DFT results

Q: What does HSE06 give for Au1 Ge3 Pd5 [P6$_{3}$/mcm, hexagonal] (at 2.5 GPa)?
A: The calculated bandgap is 0.00 eV.

Q: What does HSE06+D3(BJ) give for C$_{20}$H$_{12}$N$_{4}$NiS$_{8}$ [P$\bar{1}$, triclinic] (at 4 GPa) (remark: doubtful: the run may have ended in a false, metastable or unconverged electronic or spin state)?
A: The net magnetization is 0.03 Bohr magnetons per atom.

Q: What does r2SCAN give for Cd1 Cs1 La1 Se3 [Cmcm, orthorhombic]?
A: The E$_{f}$ is -1.67 eV atom⁻¹.

Q: What does HSE06+D3(BJ) give for Mo1 S8 V2 W1 [Pmm2, orthorhombic]?
A: The average DOS within approximately ±0.4 eV of the Fermi level is 0.304 states/eV per atom.

Task: estimate the r2SCAN result for ε-CoSi (+1% uniaxial strain along [111]).
Answer: V/N 10.6 Å^3/atom

Q: What does GW (G₀W₀@PBE) give for Al2 Ga1 O6 Sc1 [P$\bar{3}$m1, trigonal] (+1.5% uniaxial strain along [0001])?
A: The calculated bandgap is 5.45 eV.

Q: What does HSE06 give for Ag3 Al2 La1 [P6/mmm, hexagonal]?
A: The V/N is 20.5 Å^3/atom.
In experiments on it, the volume is 20.21 Å³/atom (diffraction).

Q: What does PBEsol give for Fe1 Mg1 Sc2 [P4/mmm, tetragonal]?
A: The bulk modulus K is 68 GPa.

Task: estimate the PBEsol result for Ag1 Hf2 N3 [P$\bar{3}$m1, trigonal].
Answer: ρ 11.18 g cm⁻³, average nearest-neighbor distance ⟨d$_{NN}$⟩ 2.216 Å, cell length a 3.261 Å, c-axis lattice parameter 8.180 Å and average of the 6 shortest interatomic distances from the Ag site 2.584 Å

Q: What does MACE-MPA-0 (machine-learned potential) give for PbSeS [P2/m]?
A: The V/N is 30.2 Å^3/atom.

Q: What does HSE06 give for Ga1 Hf4 Pt1 [I422, tetragonal]?
A: The average DOS within approximately ±0.2 eV of the Fermi level is 0.653 states/eV per atom.

Task: estimate the Hartree-Fock result for Cu1 Li2 S4 Sb1 [Pc, monoclinic] (+2% biaxial strain in the (001) plane).
Answer: median energy of optical transitions 14.14 eV

Q: What does r2SCAN+D3(BJ) give for S4 Se2 Sn2 Zr1 [Cm, monoclinic] (+2.4% uniaxial strain along [010])?
A: The V/N is 24.6 Å^3/atom.

Task: estimate the HSE06 result for Al1 Fe5 Ni6 [Immm, orthorhombic] (+1.5% uniaxial strain along [001]).
Answer: net magnetization 1.58 Bohr magnetons per atom

Q: What does PBEsol give for Al3 Ni1 Pt1 [P3m1, trigonal]?
A: The average DOS within approximately ±0.2 eV of the Fermi level is 0.210 states/eV per atom, the G$_{Hill}$ is 83.62 GPa, the Hill-averaged Young's modulus is 211.8 GPa, the elastic constant C$_{11}$ is 246.3 GPa, the elastic constant C$_{12}$ is 98.80 GPa and the elastic constant C$_{13}$ is 92.14 GPa.

Q: What does LDA give for S5 Se1 Sn2 V1 [P3m1, trigonal]?
A: The net magnetization is 0.11 Bohr magnetons per atom.

Q: What does mBEEF give for Ag1 Pd2 Sc3 [P4/mmm, tetragonal]?
A: The V/N is 18.6 Å^3/atom.

Q: What does r2SCAN+D3(BJ) give for Ga3 In5 S8 [P3m1, trigonal]?
A: The E$_{f}$ is -0.75 eV atom⁻¹.

Task: estimate the PET-OMAD-S+D3(BJ) (machine-learned potential) result for tetragonal BiOBr (-4.5% biaxial strain in the (001) plane) (remark: doubtful: it relaxed to a cell whose proportions differ from the given one's by over 8%).
Answer: V/N 19.2 Å^3/atom
When unstrained BiOBr (P4/nmm) is measured, the volume is 20.64 Å³/atom (diffraction).

Task: estimate the rev-vdW-DF2 result for Nb2 Re1 Te6 [C2/m, monoclinic].
Answer: average DOS within approximately ±0.2 eV of the Fermi level 0.372 states/eV per atom

Task: estimate the PBEsol result for Fe1 Mn1 [Cmmm, orthorhombic] (-2.4% biaxial strain in the (010) plane) (remark: doubtful).
Answer: cell length a 3.385 Å, unit cell dimension b 10.61 Å, c-axis lattice parameter 3.389 Å, ρ 9.066 g cm⁻³, average nearest-neighbor distance ⟨d$_{NN}$⟩ 2.395 Å and minimum first-shell distance around Mn 2.395 Å

Q: What does HSE06 give for Mo4 Nb2 V1 [R3m, rhombohedral]?
A: The V/N is 16.2 Å^3/atom.

Task: estimate the MACE-MPA-0 (machine-learned potential) result for Fe2 O6 Sr1 [P6$_{3}$/mcm, hexagonal] (remark: not the ground state).
Answer: elastic constant C$_{44}$ 25.37 GPa, Poisson's ratio (Voigt–Reuss–Hill average) 0.310, longitudinal wave velocity of the polycrystalline aggregate 5.448 km/s, transverse sound velocity v$_{t}$ of the polycrystalline aggregate 2.859 km/s and Debye temperature derived from elastic moduli 398.0 K

Q: What does r2SCAN give for C$_{10}$H$_{6}$As$_{4}$O$_{4}$ [Fmmm, orthorhombic] (-1.2% biaxial strain in the (001) plane)?
A: The average DOS within approximately ±0.4 eV of the Fermi level is 0.056 states/eV per atom.

Q: What does r2SCAN+D3(BJ) give for Pt2 Se6 Zr1 [C2/m, monoclinic] (+2.4% biaxial strain in the (001) plane)?
A: The directionally averaged hole effective mass (harmonic mean) is 0.480 m0, the energy relative to the unstrained structure is 5.952 meV per atom and the mean in-plane normal stress in the tension-positive convention is 1.735 GPa.

Task: estimate the HSE06 result for N1 O2 Y1 Zr1 [I2$_{1}$2$_{1}$2$_{1}$, orthorhombic].
Answer: maximum first-shell N–neighbour separation r$_{max}$ 2.325 Å

Q: What does rVV10 give for As2 Br2 Se1 Te1 [Pm, monoclinic] (Pm order with 62% unlike pairs)?
A: The cell length a is 6.344 Å, the unit cell dimension b is 3.969 Å, the c-axis lattice parameter is 7.155 Å, the ρ is 4.758 g cm⁻³ and the average nearest-neighbor distance ⟨d$_{NN}$⟩ is 2.601 Å.

Q: What does HSE06 give for VMoPt8 [P4/m]?
A: The elastic constant C$_{33}$ is 393.1 GPa, the elastic constant C$_{44}$ is 136.9 GPa, the Poisson's ratio (Voigt–Reuss–Hill average) is 0.338, the longitudinal wave velocity of the polycrystalline aggregate is 4.699 km/s, the transverse sound velocity v$_{t}$ of the polycrystalline aggregate is 2.324 km/s and the Debye temperature derived from elastic moduli is 316.3 K.

Q: What does r2SCAN give for Br6 Cs2 Na1 Sb1 [Fm$\bar{3}$m, cubic]?
A: The calculated min. direct gap is 2.992 eV.

Q: What does r2SCAN+rVV10 give for Mo1 S4 Te2 W2 [Cm, monoclinic] (remark: doubtful: it includes the strain energy of another functional's geometry)?
A: The E$_{f}$ is -0.68 eV atom⁻¹.

Task: estimate the PET-MAD-S 1.6 (machine-learned potential) result for C$_{3}$H$_{9}$Br$_{2}$IS [C2/c, monoclinic] (at 4 GPa).
Answer: V/N 12.0 Å^3/atom
In the lab, C3H9Br2IS (C2/c) at ambient pressure shows a volume of 15.46 Å³/atom (293 K, diffraction).

Task: estimate the MACE-MPA-0 (machine-learned potential) result for Pb2CuInO3S [P4/nmm] (remark: doubtful: it relaxed to a cell whose proportions differ from the given one's by over 8%).
Answer: E$_{f}$ -1.00 eV atom⁻¹